Calculated properties

[PBEsol] Rb6AuCuO2 [P-6m2]: average volume per atom = 33.3 Å³/atom
[PBE] Mn2AlB2 MAB phase, +0.5% uniaxial strain along [100]: average volume per atom = 9.1 Å³/atom [measured: unstrained Mn2AlB2 (Cmmm): volume = 9.35 Å³/atom (diffraction)]
[PBEsol] Ge3Si [P3m1], -2.4% uniaxial strain along [1-100]: average volume per atom = 21.9 Å³/atom
[PBE] ordered Sc0.75Ga0.25N [#47]: average volume per atom = 11.2 Å³/atom
[GFN1-xTB (tight binding)] indium nitride (InN), at 3 GPa: average volume per atom = 16.8 Å³/atom [measured: InN (P63mc) at ambient pressure: volume = 15.39 Å³/atom (diffraction)]
[SevenNet-l3i5 (machine-learned potential)] LaTiO2S [#123], at 4 GPa: average volume per atom = 14.5 Å³/atom
[AM05] gallium arsenide (GaAs): average volume per atom = 23.2 Å³/atom [measured: volume = 22.59 Å³/atom (diffraction)]
[GFN1-xTB (tight binding)] SnSi5Ge6 [#5]: average volume per atom = 23.7 Å³/atom
[PBE] thallium gallium telluride (TlGaTe2) [#140], -3% uniaxial strain along [001]: average volume per atom = 31.7 Å³/atom [measured: unstrained TlGaTe2 (I4/mcm): volume = 30.48 Å³/atom (diffraction)]
[RPBE+D3] Ga4As3N [#215]: average volume per atom = 20.2 Å³/atom
[rev-vdW-DF2] strontium copper antimonide (SrCu2Sb2) [#129], -0.5% biaxial strain in the (001) plane: average volume per atom = 23.2 Å³/atom
[rigid-ion Morse (force field)] ordered Si0.5Ge0.5O2 [#65], -1.5% uniaxial strain along [001]: average volume per atom = 8.8 Å³/atom